Crystal	Space group	Case	expt.	Theory	Remark	Result
gallium(III) phosphide (GaP)	-	(110)-oriented surface, thickness t = 9.7 Å	ionisation energy 5.98 eV (single crystal, (110) face, 1x1 surface)	LAK	-	ionisation energy 5.7 eV
Si3C2Sn	P3m1	(11-20) surface, 5.3 Å film	-	rev-vdW-DF2	-	density of electronic states g(E) within roughly 0.2 eV on either side of the Fermi level 0.394 states/eV per atom
ScAuSi	P-62m	-	ScAuSi (P-6m2): volume 17.42 Å³/atom (diffraction)	DFT (PBE)	-	volume 18 Å3/atom
orthorhombic AlO<sub>4</sub>V<sub>2</sub>	#74	Ti<sub>V</sub> defect (6-fold site), substituted fraction x = 1/8	-	DFT (PBEsol)	-	ΔE<sub>sub</sub> -1.4 eV
InAl3O6	R3	neutral Al vacancy (site 1 of 3), 40-atom cell, from the pure elements	-	DFT (PBEsol)	-	formation enthalpy 11.8 eV
LaAu	Pm-3m	-	-	RPBE	-	density of electronic states g(E) within roughly 0.2 eV on either side of the Fermi level 0.927 states/eV per atom; ⟨v<sub>F</sub>⟩ 5.670 10⁵ m/s
iridium (Ir)	-	-	-	DFT (PBE)	-	density of electronic states g(E) within roughly 0.4 eV on either side of the Fermi level 0.905 states/eV per atom
thortveitite (scandium pyrosilicate)	-	-	-	DFT-LDA	-	theoretical smallest direct gap 4.372 eV
monoclinic Co<sub>3</sub>NiSi<sub>2</sub>	#11	-	-	DFT-LDA	-	cell parameter a 4.799 Å; lattice constant b 3.658 Å; length of lattice vector c 6.914 Å; crystal density 7.982 g/cm^3; mean nearest-neighbour (NN) spacing 2.269 Å; interaxial angle β in the conventional cell 91.10 degrees
2H-copper indium oxide	#194	(11-20)-oriented surface, thickness t = 8.3 Å	-	DFT (PBEsol)	-	E<sub>vac</sub> − E<sub>CBM</sub> 4.3 eV
Ga2AlAs2Sb	P3m1	(11-20) surface, 10.3 Å film	-	HSE06 hybrid DFT	-	ionisation energy 5.3 eV
monoclinic ordered Mg<sub>0.5</sub>Zn<sub>0.5</sub>Br<sub>2</sub>	#10	-	-	PBE+D3(BJ)	-	formation energy from the elements -1.4 eV per atom
monoclinic CoNiRu	#11	(010)-oriented surface, thickness t = 6.4 Å	-	vdW-DF	-	work function 4.2 eV
monoclinic aluminium tantalate (AlTaO<sub>4</sub>)	#15	(010)-oriented surface, thickness t = 15.0 Å	-	DFT (PBEsol)	-	ionisation energy 7.0 eV
rhombohedral GST-124 (GeSb<sub>2</sub>Te<sub>4</sub>)	#160	2D form, 1-layer	-	r2SCAN meta-GGA	-	theoretical smallest direct gap 0.619 eV
Hf4WC5	R-3m	Ta substituting for Hf (site 1 of 2), 1 in 12	-	DFT (PBEsol)	-	ΔE<sub>sub</sub> 0.6 eV
stishovite (silicon dioxide)	-	(110)-oriented surface, thickness t = 12.0 Å	SiO2 (phase not stated): mean surface energy 0.3 J/m²	DFT-LDA	doubtful: it includes the strain energy of another functional's geometry	E<sub>surf</sub> 1.6 J m⁻²
Fe3Co	Cmmm	(010) surface, 8.1 Å film	-	DFT (PBE)	-	density of electronic states g(E) within roughly 0.2 eV on either side of the Fermi level 0.882 states/eV per atom; spin polarization ratio near the Fermi energy -49.01 %; largest local magnetic moment (spin contribution) 2.755 Bohr magnetons
high-temperature clinoenstatite (MgSiO3)	C2/c	(001) surface, 9.8 Å film	-	DFT-LDA	doubtful: it includes the strain energy of another functional's geometry	E<sub>surf</sub> 1.3 J m⁻²
CdHgZnS3	P3m1	Ag substituting for Cd (site 2 of 2), 25% Ag	-	DFT (PBEsol)	-	theoretical E<sub>LUMO</sub> − E<sub>HOMO</sub> 0.000 eV
aluminium antimonide (AlSb)	-	(110)-oriented surface, thickness t = 8.7 Å	electron affinity 3.6 eV ((110) face, photoelectric threshold minus the band gap)	r2SCAN meta-GGA	-	E<sub>vac</sub> − E<sub>CBM</sub> 4.1 eV
orthorhombic As<sub>3</sub>GaIn<sub>2</sub>	#44	(100)-oriented surface, thickness t = 8.5 Å	-	DFT (PBEsol)	-	ionisation energy 4.9 eV
hexagonal GaPbTi<sub>6</sub>	#187	Ga<sub>Ti</sub><sup>0</sup> defect (site 1 of 2), 24-atom cell, chemical potentials of the pure elements	-	DFT (PBE)	-	formation enthalpy -0.1 eV
trigonal ordered Sc<sub>0.5</sub>In<sub>0.5</sub>N	#156	v<sub>Sc</sub><sup>0</sup> defect (site 2 of 3), supercell size: 36 atoms	-	r2SCAN meta-GGA	-	mean outward displacement of first-shell atoms from the defect site 0.147 Å; maximum displacement of a host atom from its unrelaxed position 0.148 Å